Ni2PdFe (R3m), -2% uniaxial strain parallel to [0001] | r2SCAN meta-GGA | theoretical bandgap: 0.0 eV
GaInSe2 (P-6m2), in the InGaS2 lattice | HSE06@PBE | theoretical bandgap: 1.3 eV
tin(IV) iodide (P-43m) | GW (G0W0@LDA) | theoretical bandgap: 2.2 eV [experiment: SnI4 (Pa-3): optical gap = 2.6 eV (film, UV-vis absorption)]
Ba2LaAg3O7 (Pmmm) | BLYP | theoretical bandgap: 0.0 eV
lonsdaleite (carbon), under biaxial strain of -1.5% in the (10-10) plane | non-SCC DFTB (tight binding) | theoretical bandgap: 7.4 eV [experiment: unstrained C (phase not stated): band gap = 5.48 eV (extrapolated to 0 K)]
titanium monosilicide (Cmmm), under biaxial strain of +0.5% in the (010) plane | optB86b-vdW | theoretical bandgap: 0.0 eV [experiment: unstrained TiSi (Pnma): band gap = 0 eV (metallic, no gap)]
HfTi3O8 (Cmmm), +2% uniaxial strain along [100], other dimensions held | DFT (PBE) | theoretical bandgap: 1.9 eV
RuTiO3 (R3c), under 5 GPa pressure | r2SCAN meta-GGA | theoretical bandgap: 0.6 eV
Ta2SrBa3O9 (P-3m1), ε_biax = +1.6% in the (11-20) plane, all other strains zero | HSEsol | theoretical bandgap: 4.9 eV
ZnMgO2 (P3m1), -0.8% uniaxial strain parallel to [11-20] | revPBE | theoretical bandgap: 1.8 eV [experiment: Mg0.5Zn0.5O (alloy): band gap = 4.5 eV (film, metastable solid solution)]
CdI2-type hafnium diselenide | GW (G0W0@PBE) | theoretical bandgap: 0.9 eV [experiment: band gap = 1.1 eV]
Al3GaN4 (P1), Cm ordering, 42% unlike pairs | HSE06 hybrid DFT | theoretical bandgap: 4.9 eV [experiment: Al0.75Ga0.25N (alloy, wurtzite, P63mc): band gap = 5.25 eV (film, 300 K, deep-UV photoluminescence)]
Pd5PtFe6 (P4/mmm), under uniaxial strain of -2.4% in the [100] direction, other dimensions fixed | DFT (PBE) | theoretical bandgap: 0.0 eV
In4CdZnSe8 (C2), +0.5% uniaxial strain parallel to [001] | HSE06@PBE | theoretical bandgap: 1.8 eV
W3NbS8 (Pmm2), under uniaxial strain of +2.4% in the [001] direction, other dimensions fixed | r²SCAN+rVV10 | theoretical bandgap: 0.0 eV
orthorhombic zinc silicon nitride (Pna2_1), under uniaxial strain of -3% in the [001] direction, other dimensions fixed | HSE06 hybrid DFT | theoretical bandgap: 5.1 eV